First-principles data

Task: estimate the rigid-ion Morse (force field) result for ordered Ge0.5Si0.5O2 (Cmmm) (-0.5% biaxial strain in the (100) plane).
Answer: V/N 9 Å^3/atom

Task: estimate the MACE-MPA-0 (machine-learned potential) result for SrPbHf2O6 (Pmm2).
Answer: V/N 14 Å^3/atom

Task: estimate the GGA-PBEsol result for FePtNi2 (Pmma) (+1.5% biaxial strain in the (100) plane).
Answer: magnetic moment per atom 1.2 μB per atom

Q: What does PET-OMAD-S (machine-learned potential) give for SnGeSiN4 (Pm) (+4.5% biaxial strain in the (100) plane, other dimensions held)?
A: The strain-induced change in total energy is 59.93 meV atom⁻¹ and the mean in-plane normal stress in the tension-positive convention is 15.15 GPa.

Task: estimate the GGA-PBE result for Mo3TaS8 (P-6m2).
Answer: calculated band gap Eg 0.0 eV

Task: estimate the WC result for rutile NiF2 (P4_2/mnm).
Answer: largest local magnetic moment (spin contribution) 1.622 μ_B
In experiments on NiF2 (P42/mnm), the ordered moment is 2 μB (rutile, for Ni).

Q: What does GGA-PBEsol give for K3SbS3 (R3c)?
A: The V/N is 29 Å^3/atom.

Task: estimate the RPBE result for cubic SrZrO3 (Pm-3m).
Answer: V/N 15 Å^3/atom
In experiments on SrZrO3 (Pnma), the volume is 13.79 Å³/atom (diffraction).